crystal  space group  case  functional  remark  result  expt.
wurtzite gallium(III) phosphide  P6_3mc  +1.5% (10-10) biaxial strain  r²SCAN  without LO-TO splitting  maximum zone-center phonon frequency (no LO-TO splitting) 361 cm-1  unstrained GaP (F-43m): highest zone-centre phonon = 364.2 cm⁻¹ (far-infrared ellipsometry)
SiP (silicon phosphide)  R-3m  -  BLYP+D3  -  V/N 22 Å³ per atom  SiP (Cmc21): volume = 20.64 Å³/atom (293 K, diffraction)
HfWSSe3  P3m1  -  rVV10  -  compression modulus 46 GPa  -
SrSnTeO6  P312  -  PBE0-1/3  -  computed smallest direct gap 6.537 eV; Hill-averaged shear modulus GH 50.51 GPa; isotropic Young's modulus in the Voigt–Reuss–Hill (VRH) scheme 130.2 GPa; C11 242.9 GPa; C12 114.9 GPa; C13 52.34 GPa  -
LaSc3O6  R3  -  GGA-PBEsol  -  heat of formation -3.6 eV atom⁻¹  -
CoNi5Mg2C2  I4/mmm  -  r²SCAN  doubtful  ΘD (elastic) 520.4 K  -
scheelite-type ScVO4  I41/a  -  HSE  without LO-TO splitting  maximum zone-center phonon frequency (no LO-TO splitting) 868 cm-1  highest zone-centre phonon = 826.1 cm⁻¹ (powder, Raman)
CsRb2InBr4  P2/m  +3.6% uniaxial strain along [010]  DD-r2SCANH  -  computed smallest direct gap 5.483 eV  -
PtCuAl  Imm2  -  EAM (force field)  doubtful: it relaxed to a cell whose proportions differ from the given one's by over 8%  Hill-averaged shear modulus GH 46.77 GPa; isotropic Young's modulus in the Voigt–Reuss–Hill (VRH) scheme 127.8 GPa; Poisson's ratio (Voigt–Reuss–Hill average) 0.366; aggregate compressional wave velocity VP 4.397 km s⁻¹; polycrystalline shear wave velocity 2.019 km s⁻¹; ΘD (elastic) 282.5 K  -
GaBP2  R3m  +3% axial strain in the [1-100] direction  rev-vdW-DF2  -  computed VBM–CBM gap 0.4 eV  -
Zn4SSeTe2  Amm2  -  GGA-PBEsol  doubtful  static k value 11  -
Ti2AlRh  P4/mmm  -  r²SCAN  -  density ρ 6.204 g cm⁻³; nearest-neighbor distance averaged over all atoms 2.705 Å; a 3.826 Å; lattice parameter c 4.126 Å; mean Rh-site bond distance (CN = 12) 2.777 Å  -
Cs2PbClBr5  I4mm  -  r²SCAN  doubtful  directional harmonic mean hole mass ⟨1/mh*⟩⁻¹ 1.236 m0  -
AgNCO  Cmcm  -2% (100) biaxial strain  MACE-MPA-0+D3(BJ) (machine-learned potential)  -  strain energy Es 2.878 meV/atom; mean in-plane normal stress in the tension-positive convention -1.484 GPa  -
Na2LaBiSe4  P2/m  -  r2SCAN+D4  doubtful  electron band mass 0.33 m0  -
NbSeS4  C2/c  -  HSE06+D3(BJ)  -  V/N 21 Å³ per atom  -